Calculated properties

At the r²SCAN+D3(BJ) level, H12CuSnN2O6 in P-1 (remark: doubtful) shows a conduction-band effective mass of 3.58 m0.
At the DFT-r2SCAN level, orthorhombic TiPN₃ in Amm2, #38 shows a G_VRH of 63.25 GPa, a polycrystalline Young's modulus (Hill) of 170.9 GPa, a Poisson's ratio (Voigt–Reuss–Hill average) of 0.351, a longitudinal wave velocity of the polycrystalline aggregate of 9.335 km s⁻¹ and a transverse sound velocity vt of the polycrystalline aggregate of 4.477 km s⁻¹.
According to DFT (LDA), rhombohedral Hg₅Se₂Te₃ in R3̄m, #166 has a volumetric mass density of 10.34 g/cm3, a mean NN distance of 2.890 angstrom, an a of 4.109 angstrom, a lattice parameter c of 50.85 angstrom and a mean Hg-site bond distance (CN = 6) of 2.917 angstrom.
According to PBE+D3, Ga3AlP3As in Cm (+3% biaxial strain in the (001) plane) has a conduction-band effective mass of 0.09 m0.
At the DFT (LDA) level, α-trigermanium tetranitride (+1% isotropic strain within the (0001) plane) shows a strain energy per atom of 2.718 meV/atom and a mean in-plane stress (negative in compression) of 3.630 GPa.
According to DFT-r2SCAN, TaVC2 in P4/mmm (remark: doubtful: it includes the strain energy of another functional's geometry) has a heat of formation of -0.60 eV/atom.
According to DFT-PBEsol, rhombohedral zinc tin trioxide (ZnSnO₃) in R32, #155 (pressure: 2.5 GPa) (remark: without LO-TO splitting) has a highest Γ-point phonon frequency of 654 cm⁻¹.
According to MACE-MPA-0+D3(BJ) (machine-learned potential), tetragonal InGaAl₂Sb₄ in P4̄2m, #111 has an average volume per atom of 30.2 Å³ per atom.
Measurements on Nb2O5 (phase not stated) find a band gap of 3.41 eV. At the PBE+D2 level, Nb2O5 in Pmmn shows a theoretical band gap of 2.31 eV.
At the DFT-PBEsol level, orthorhombic HfTaSi₄ in F222, #22 shows an electronic DOS in a window of about ±0.2 eV centered on the Fermi energy of 0.229 states/eV per atom.
According to DFT-PBEsol, Co3Ni3PdZn in P4mm (-1.5% biaxial strain in the (110) plane) has an a of 2.542 angstrom, a lattice parameter c of 13.80 angstrom, a volumetric mass density of 9.780 g/cm3, a mean NN distance of 2.434 angstrom, a shortest Co–neighbor distance in the first coordination shell of 2.388 angstrom and a longest Co bond length in the first coordination shell of 2.615 angstrom.
At the PET-MAD-S 1.6 (machine-learned potential) level, trigonal Zn₃Se₂Te in P3m1, #156 shows an average volume per atom of 24.7 Å³ per atom.
According to DFT-PBEsol, tetragonal Fe₇CoPdNi₅ in P4mm, #99 (remark: doubtful) has an electronic DOS in a window of about ±0.4 eV centered on the Fermi energy of 0.912 states/eV per atom and a spin polarization P close to the Fermi level of -32.96 %.
At the WC level, tetragonal Cs₂AuBiBr₆ in P4/mmm, #123 (pressure: 4 GPa) (remark: doubtful) shows an electronic DOS in a window of about ±0.2 eV centered on the Fermi energy of 0.143 states/eV per atom.
According to DFT-PBE, rhombohedral Ta₂Mo₄Co₇ in R3m, #160 has an electronic DOS in a window of about ±0.4 eV centered on the Fermi energy of 1.205 states/eV per atom, a spin polarization P close to the Fermi level of -2.04 % and a max. atomic spin moment ms of 0.490 Bohr magnetons.
At the Stillinger-Weber (force field) level, CdHgTe2 in P3m1 (-3% uniaxial strain along [11-20]) (remark: without LO-TO splitting) shows a highest Γ-point phonon frequency of 200 cm⁻¹.
According to SevenNet-l3i5 (machine-learned potential), tetragonal Ce₂TiAlO₆ in P4/mmm, #123 has a wavenumber of the lowest-lying optical phonon at the Brillouin zone centre (negative if imaginary) of -130.7 cm⁻¹.
At the vdW-DF-C09 level, GeSi2 in P-3m1 (-2.4% biaxial strain in the (0001) plane) (remark: doubtful: the gap is so narrow that the bands may be crossed or inverted) shows a theoretical band gap of 0.12 eV.
At the SevenNet-0 (machine-learned potential) level, trigonal Mg₄Ta₂Se₉ in P3̄c1, #165 shows a bulk elastic modulus of 51 GPa.
According to DFT-PBEsol, tetragonal Sc₂InAlN₄ in P4/mmm, #123 has an a of 3.143 angstrom, a lattice parameter c of 8.896 angstrom, a volumetric mass density of 5.435 g/cm3 and a mean NN distance of 2.104 angstrom.
When CdSe (P63mc) is measured, the volume is 28.05 Å³/atom (diffraction). At the DFT (LDA) level, zinc-blende CdSe in F-43m shows an average volume per atom of 27.5 Å³ per atom.
At the PBE0@PBE level, tetragonal Ba₄Zr₃SnO₁₂ in P4/mmm, #123 (+2% isotropic strain within the (001) plane) shows a theoretical band gap of 5.02 eV.
At the PBE+D3(BJ) level, hexagonal MoVS₂Se₂ in P6̄m2, #187 (-1.5% isotropic strain within the (0001) plane) shows a magnetic moment of 0.11 μB/atom.
At the PET-OMat-S+D3(BJ) (machine-learned potential) level, tetragonal lithium aluminum iodide (LiAlI₄) in I4₁md, #109 shows an average volume per atom of 36.3 Å³ per atom.
According to DFT-PBEsol, cubic CsRbO in F4̄3m, #216 (-1% isotropic strain within the (001) plane) has a static dielectric constant of 12.3.
According to DFT-PBEsol, orthorhombic MnFe₂Pt₂Pd₇ in Pmm2, #25 has a magnetic moment of 1.10 μB/atom.
In the lab, Pd3Fe (Pm-3m) shows a saturation moment per atom of 1.1 μB (magnetic induction). According to DFT-r2SCAN, L12 Pd3Fe in Pm-3m has a magnetic moment of 1.10 μB/atom.
According to rev-vdW-DF2, monoclinic ZrSiN₂O in Cc, #9 (remark: doubtful: it includes the strain energy of another functional's geometry) has a heat of formation of -1.90 eV/atom.
At the DFT-PBE level, a 2D form of TaPtS₄ (biaxial strain ε∥ = +1.5%) shows a workfunction of 5.26 eV.
At the HSEsol level, calcite-type aluminium orthoborate in R3̄c, #167 shows a theoretical smallest valence-to-conduction band gap at the same k-point of 7.905 eV.
According to PW91, monoclinic SnGe₃Se₂S₂ in Pm, #6 (+3% isotropic strain within the (001) plane) has a reciprocal of the direction-averaged inverse hole effective mass of 0.649 m0.
According to DFT-PBEsol, triclinic Te₅Se₇ in P1, #1 (+2% isotropic strain within the (001) plane) has an a of 5.617 angstrom, a lattice parameter b of 8.368 angstrom, a lattice parameter c of 8.173 angstrom, a volumetric mass density of 5.990 g/cm3, a mean NN distance of 2.566 angstrom and a shortest Se–neighbor distance in the first coordination shell of 2.470 angstrom.